Experiment gives unstrained FeSi (cubic B20, P213) a band gap of 0.07 eV (single crystal, infrared reflectivity). When ε-iron monosilicide (P213) (+2% biaxial strain parallel to (111), zero out-of-plane strain) is calculated with GW (G0W0@PBE) (remark: doubtful: the step to a band edge, which was taken from another method's bands, may not hold here), the calculated band gap is 0.17 eV.
We ran WC on HfGeO4 (I41/a) (remark: doubtful: the k-points may have missed a band edge, or a crossing of bands) and found that its calculated band gap is 4.02 eV.
We ran DFT-PBE on HgZnS2 (P3m1) (+1.6% biaxial strain parallel to (0001), zero out-of-plane strain) and found that its calculated band gap is 0.31 eV.
We ran LAK on GeTiO4 (P321) (using the GeSiO4 cell parameters) and found that its calculated band gap is 4.30 eV.
When SiO2 (quartz, P3121) at ambient pressure is measured, the band gap is 9.0 eV (approximate). When SiO2 (Fd-3m) (at 4.5 GPa) is calculated with MS2, the calculated band gap is 5.85 eV.
When SrSc2PbO6 (P4/mmm) (at p = 6 GPa) is calculated with DFT-PBE, the calculated band gap is 0.00 eV.
We ran PBE0+D3(BJ) on Zn5S4Se (R3m) and found that its calculated band gap is 3.26 eV.
In experiments on NaBr (Fm-3m) at ambient pressure, the band gap is 7.7 eV (single crystal). When rock-salt NaBr (Fm-3m) (at 3 GPa) is calculated with PBE+D3, the calculated band gap is 4.52 eV.
When HfZrO4 (I41/a) (+2.4% uniaxial strain along [001], other dimensions held) is calculated with DFT-PBEsol, the calculated band gap is 4.29 eV.
When K2LiSb (Cmcm) is calculated with DFT-HSE06, the calculated band gap is 1.36 eV.
In the lab, Sr3Ti2O7 (I4/mmm) shows a band gap of 3.44 eV (powder, 295 K, diffuse reflectance). When Ruddlesden–Popper Sr3Ti2O7 (I4/mmm) is calculated with DFT-PBE, the calculated band gap is 1.91 eV.
We ran SCAN on InAlPSb (R3m) (on the lattice of InGaPSb) and found that its calculated band gap is 0.00 eV.
When ScInN2 (P4/mmm) is calculated with r2SCAN0, the calculated band gap is 2.73 eV.
When Sc5GaN6 (C2/m) (using the Sc5InN6 cell parameters) is calculated with LDA (VWN), the calculated band gap is 0.24 eV.
When a sheet of Pt3SSe2Te3 is calculated with DFT-HSE06, the calculated band gap is 0.00 eV.
When InGaAlN3 (P3m1) (-2.25% isotropic strain within the (0001) plane) is calculated with DFT-PBE, the calculated band gap is 0.67 eV.
Measurements on unstrained MgO (Fm-3m) find a band gap of 7.8 eV (direct). We ran DFT-r2SCAN on B1 magnesium monoxide (+1% isotropic strain within the (001) plane) and found that its calculated band gap is 5.57 eV.
We ran DFT-HSE06 on tetragonal yttrium oxide chloride (P4/nmm) (+3.38% shear deformation between [001] and [100]) and found that its calculated band gap is 6.54 eV.
When GeSiO4 (Pc) (-1.5% isotropic strain within the (001) plane) is calculated with PBE0@PBE, the calculated band gap is 7.45 eV.
In the lab, MgZn3O4 (alloy, P63mc) shows a band gap of 3.83 eV (film, optical absorption). When MgZn3O4 (P3m1) is calculated with DFT (LDA), the calculated band gap is 1.09 eV.
When Cd4Te3S (Cm) is calculated with HSE06@PBE, the calculated band gap is 1.05 eV.
We ran WC on Ge3Si (P3m1) (+4.5% shear deformation between [0001] and [11-20]) and found that its calculated band gap is 0.00 eV.
We ran DFT (LDA) on NbTiGe2 (Cmmm) and found that its calculated band gap is 0.00 eV.
When LiPSe2 (Cc) is calculated with WC, the calculated band gap is 0.52 eV.
As measured, SnSe (orthorhombic, Pnma) has a band gap of 0.9 eV. When tin(II) selenide (P63mc) is calculated with PBE0, the calculated band gap is 1.78 eV.
Experiment gives unstrained ScN (Fm-3m) a band gap of 0.9 eV. We ran revPBE on rock-salt ScN (Fm-3m) (+2.4% biaxial strain in the (001) plane) and found that its calculated band gap is 0.00 eV.
When a sheet of Ga2SeS is calculated with DFT-PBE, the calculated band gap is 2.34 eV.
In the lab, unstrained RuGe (B20 cubic, P213) shows a band gap of 0.15 eV (ceramic, electrical resistivity). We ran DFT-PBEsol on FeSi-type RuGe (+0.75% isotropic strain within the (001) plane) (remark: doubtful: the gap is so narrow that the bands may be crossed or inverted) and found that its calculated band gap is 0.09 eV.
When GeSi2O6 (C222) (+3% uniaxial strain parallel to [010]) is calculated with DFT-PBEsol, the calculated band gap is 4.35 eV.
Experiment gives AlN (P63mc) a band gap of 6.0 eV (direct). We ran PBE+D3(BJ) on wurtzite aluminium nitride (P63mc) and found that its calculated band gap is 4.24 eV.
We ran DFT-HSE06 on CaSrHfTiO6 (Pmm2) and found that its calculated band gap is 4.44 eV.
We ran DFT-PBEsol on In3ScO6 (R3) (-2% isotropic strain within the (0001) plane) and found that its calculated band gap is 1.99 eV.